[r2SCAN+rVV10] SnSc2O (Pnma): volume = 19.2 Å³/atom
[an optimally tuned hybrid with spin-orbit coupling] α-NbBiO4: computed band gap = 4.39 eV; vs expt.: band gap = 3.08 eV (powder, diffuse reflectance)
[r2SCAN, against HSE06's band edges] ordered Sc0.25Ga0.75N (Cm), H(i) center: defect's donor level, below the conduction-band bottom = 0.65 eV, defect's deepest level, from the nearer band edge = 0.65 eV, defect's acceptor level, above the valence-band top = 2.74 eV, formation energy of interstitial H⁺ at the valence-band top = -0.87 eV
[r²SCAN] TiAs2O7 (C2/c): formation energy = -1.89 eV/atom
[r2SCAN+rVV10] BeCd3Te4 (P-43m): density = 5.69 g/cm³, energy above competing phases = 29 meV/atom, cohesive energy = 2.69 eV/atom
[r²SCAN] (11-2)-oriented Ni7Re3 surface (C2/m) (remark: on (11−2), next to Ni and Re): energy of H2's fragments side by side in r2SCAN = -1.23 eV
[r2SCAN+rVV10] sulvanite-type VCu3Te4 (P-43m), Va(Te)× center, at the Te-rich extreme: formation energy = 3.50 eV
[r2SCAN+rVV10] Pt2InSb (P-6m2): volume = 20.1 Å³/atom
[BEEF-vdW] V7Ta6 (R-3m): density = 11.65 g/cm³, energy above competing phases = 19 meV/atom, states at Fermi level = 1.22 per eV per atom
[r²SCAN] Zn5Se4S (R3m): volume = 22.1 Å³/atom
[r2SCAN+rVV10] ZnGeSbAs (Cc): density = 5.55 g/cm³, energy above competing phases = 22 meV/atom, cohesive energy = 3.01 eV/atom
[r2SCAN+rVV10] ordered In0.75Al0.25As (I-42m): density = 5.24 g/cm³, energy above competing phases = 3 meV/atom, cohesive energy = 3.41 eV/atom
[r2SCAN+rVV10] 1T-TiTe2 (P-3m1), (0001) surface: work function = 5.03 eV; vs expt.: TiTe2 (1T-CdI2 type, P-3m1): work function = 5.5 eV ((001) face, very-low-energy electron diffraction)
[the study of adsorption in HSE06 (starting from r2SCAN's structures)] (210)-oriented NiZrGe surface (Pnma): adsorption energy of OH by HSE06 = -1.147 eV
[r²SCAN] Sn7Cu2Ca6 (C2/m): formation energy = -0.62 eV/atom
[r²SCAN] BaMg5Ag2 (Immm): volume = 25.6 Å³/atom